How well do first-principles methods describe Rb2NaVF6 (Fm-3m)?

Lattice constant a. Calculations give 8.436 Å with PBEsol. Measurements give 8.468 Å.

Density. Calculations give 3.96 g/cm³ with r²SCAN+U. Experiment gives 3.92 g/cm³ (elpasolite, powder).

Volume. Calculations give 15.06 Å³/atom with r²SCAN+U. Measurements give 15.18 Å³/atom (diffraction).